Calculated properties

A sheet of LiO2Cl (space group P42/ncm) (1 layer) was studied in evGW0@r2SCAN (remark: doubtful), where its calculated E_gap equals 7.71 eV.

Within PBEsol, tetragonal RuPd2NiGe2(001) (space group No. 137) (slab thickness = 12.7 Å) is found to have a calculated E_gap of 0.00 eV.

Within WC, α-cristobalite BeF2(001) (space group No. 92) (slab thickness = 5.0 Å) is found to have a calculated E_gap of 7.09 eV.

Within HSE06, orthorhombic Cu2GeTe3(010) (space group No. 44) (slab thickness = 18.8 Å) is found to have a calculated E_gap of 0.00 eV.

Within PBEsol, rhombohedral Pt2AgCu4(11-20) (space group No. 160) (slab thickness = 6.7 Å) is found to have a calculated E_gap of 0.00 eV.

trigonal Y2ZrZn3(10-10) (space group No. 164) (slab thickness = 12.6 Å) was studied in HISS, where its calculated E_gap equals 0.00 eV.

Within HSE06, Ba2Mg6Sn3 (space group P-62m) is found to have a calculated E_gap of 0.00 eV.

orthorhombic IrGe4(001) (space group No. 68) (slab thickness = 11.4 Å) was studied in PBEsol, where its calculated E_gap equals 0.00 eV.

fergusonite GdNbO4(010) (slab thickness = 16.5 Å) was studied in HISS, where its calculated E_gap equals 5.58 eV. Measurements on bulk GdNbO4 (monoclinic fergusonite, C2/c) find a band gap of 4.93 eV (powder, UV-vis diffuse reflectance).

tetragonal YB2C2(101) (space group No. 140) (slab thickness = 12.7 Å) was studied in WC, where its calculated E_gap equals 0.00 eV. When bulk YB2C2 (P4/mbm) is measured, the band gap is 0 eV (a metal, no gap).

cubic IrCoCuAl (space group No. 216) was studied in HSE06, where its calculated E_gap equals 0.00 eV.

cubic PtGe2(110) (space group No. 225) (slab thickness = 10.6 Å) was studied in HSE06, where its calculated E_gap equals 0.00 eV. As measured, bulk PtGe2 (Pnnm) has a band gap of 0 eV (metallic, no gap).